Calculated properties

PBEsol gives a (11-20) slab of ordered Mg<sub>0.5</sub>Cd<sub>0.5</sub>S (P3m1, trigonal) (8.1 Å thick film) a VBM depth below vacuum of 6.4 eV. PBEsol gives a neutral Y vacancy (site 3 of 3) in Y6InAlN8 (C2/m) (32-atom cell) (remark: doubtful: the moment doesn't fit the electron count, so bands are partly filled on this k-mesh) a total spin moment m<sub>s</sub> of the cell of 1.675 μB and a maximum atom-resolved spin moment of 0.174 μB. HSE06 predicts that M'-YTaO<sub>4</sub> (P2/c, monoclinic) has a theoretical E<sub>g</sub> of 5.6 eV. Measurements on YTaO4 (P2/c) find an optical gap of 5.1 eV (at an unstated temperature, from absorption and luminescence, on a powder). PBEsol+D3(BJ) gives Li2GeTeO6 (R3) (remark: doubtful: it includes the strain energy of another functional's geometry) a formation enthalpy of -1.8 eV/atom.